Calculated properties

Formula, Space group, Case, Functional, Remark, Theoretical electronic band gap [eV], observed
Sr4Mg4SnSb3, Pm, -, HSE06, -, 0.0, -
BiF3, P63/mmc, at 7.5 GPa, r2SCANh, -, 6.9, -
Mg3STe2, Imm2, -, GW (G0W0@r2SCAN), -, 3.6, -
AlIn5P3Sb3, "Amm2, no. 38", -, PBEsol, -, 0.0, -
RbLiPbF6, P312, on the lattice of RbLiGeF6, HSE06, -, 5.9, -
Al4NiLa2Ge2, "I4/mmm, no. 139", (100) in-plane biaxial strain of -1.2%, PBEsol, -, 0.0, -
wurtzite gallium(III) arsenide, -, (11-20) in-plane biaxial strain of +3%, LDA+SOC, doubtful: the gap is so narrow that the bands may be crossed or inverted, 0.0, unstrained GaAs (phase not stated): band gap 1.43 eV (near room temperature)
uranium(VI) oxide (UO3), "P2_12_12_1, no. 19", shear strain of +3.6% between the [100] and [010] directions, SOGGA11-X, -, 6.1, unstrained UO3 (phase not stated): band gap 2.3 eV
In3Y4BN8, P3m1, at 2.5 GPa, r²SCAN, -, 0.4, -
TaNb, Pmm2, -, LDA, -, 0.0, -
Mo3TiSe2Te6, "P3m1, no. 156", (0001) in-plane biaxial strain of -1%, mBEEF, doubtful: so small a gap may close between the k-points, 0.0, -
vanadium pentafluoride (VF5), "P4/n, no. 85", -, TASK, -, 3.9, -
sodium bismuth sulfide (NaBiS2), "I4_1/amd, no. 141", uniaxially strained by +0.5% along [110], LDA, -, 0.7, "NaBiS2 (alloy, Fm-3m): band gap 1.4 eV (nanostructure, optical absorption)"
Bi2Sb4SeTe8, Cm, +1.2% biaxial strain in the (001) plane, TPSSh, -, 0.5, -
Be2Zn2STe3, R3m, +1.12% shear strain between [11-20] and [0001], r²SCAN, -, 1.2, -
TiNi, "P-3, no. 147", +1% axial strain along [0001] at fixed cross-section, HSE06, -, 0.0, "unstrained TiNi (phase not stated): band gap 0 eV (metallic, no gap)"
TaNbO4, Pmn21, at 10 GPa, LAK, -, 0.0, -
MgPb3Se2Te2, Cmm2, -, r²SCAN, doubtful, 0.9, -
CuZnHgBSe4, I-4, "+1% uniaxial strain along [100], other dimensions held", r²SCAN, -, 0.5, -
BiTeSe3, "P2_1/m, no. 11", -, LAK, -, 0.0, -
Cu2GaAlTe2Se2, C2, -, LDA+U, -, 0.6, -
Al7PAs2Sb4, "R3m, no. 160", 4 GPa, evGW0@PBEsol, -, 1.1, -
xenon tetrafluoride (XeF4), "I4/m, no. 87", shear strain of +4.5% between the [001] and [110] directions, mBJ, -, 5.4, -
orthorhombic Bi2Se3, Pnma, +0.75% biaxial strain in the (001) plane, GW (G0W0@r2SCAN), -, 1.4, "Bi2Se3 (layered, ambient-pressure phase, R-3m): band gap 0.16 eV (optical)"
ordered BeGeP1.5Sb0.5, "C2, no. 5", lattice fixed to that of Be2Ge2P3As, HSE06, -, 0.9, -
CdTi2Br4, "C2/m, no. 12", -, rev-vdW-DF2, -, 0.0, -
TlMgSbBr6, P312, -, r2SCAN0, -, 4.2, -
USrBa2O6, "R-3, no. 148", -, DD-r2SCANH, -, 5.2, -
In2Ba3Ge4, "C2/m, no. 12", -, HSE06, -, 0.0, -
Ru2La3Ge3, "C2/m, no. 12", (010) in-plane biaxial strain of +1%, PBEsol, -, 0.0, -
RhRuZr4, "P4/mmm, no. 123", -, LDA+SOC, -, 0.0, -
sulphur (S), "Pnnm, no. 58", "+3% (001) biaxial strain, out-of-plane dimension fixed", rev-vdW-DF2, -, 2.1, unstrained S (Fddd): band gap 2.6 eV (300 K)